Lattice constant c, by material and method

Ag5Pb2O6 (P-31m)
- calculated, DFT (PBE): 6.503 Å
- calculated, r2SCAN meta-GGA: 6.468 Å
- calculated, DFT (PBEsol): 6.427 Å
- experiment: 6.41 Å (hexagonal layered, Kagome silver layers, powder, diffraction)
- experiment: 6.435 Å (diffraction)

Mn2N (P63/mmc)
- calculated, r2SCAN meta-GGA: 8.76 Å
- experiment: 4.529 Å (hcp)

hexagonal close-packed Os
- calculated, PBE0: 4.289 Å
- calculated, HSE06 hybrid DFT: 4.284 Å
- calculated, DFT (PBE): 4.348 Å
- experiment: 4.32 Å (hexagonal)
- experiment: 4.32 Å (299 K)
- experiment: 4.31 Å (hcp, 298 K)

α-ThSi2-type LaSi2
- calculated, DFT (PBE): 13.87 Å
- calculated, HSE06 hybrid DFT: 13.48 Å
- calculated, PBE0: 13.45 Å
- experiment: 13.8 Å (β, α-ThSi2 type)
- experiment: 13.72 Å (Cc type (ThSi2))

MgY2Cu2 (P4/mbm)
- calculated, r2SCAN meta-GGA: 3.665 Å
- experiment: 3.741 Å (diffraction)

LaCoGe (P4/nmm)
- calculated, r2SCAN meta-GGA: 6.737 Å
- calculated, DFT (PBEsol): 6.989 Å
- experiment: 7.028 Å (diffraction)

Li5Sn2 (R-3m)
- calculated, DFT (PBE): 19.75 Å
- calculated, DFT (PBEsol): 19.56 Å
- calculated, r2SCAN meta-GGA: 19.62 Å
- experiment: 19.85 Å
- experiment: 19.83 Å (single crystal, X-ray diffraction)

scheelite-type SrZnF4
- calculated, DFT (PBEsol): 11.62 Å
- calculated, r2SCAN meta-GGA: 11.62 Å
- calculated, HSE06 hybrid DFT: 11.75 Å
- experiment: 11.657 Å (diffraction)
- experiment: 11.645 Å (scheelite)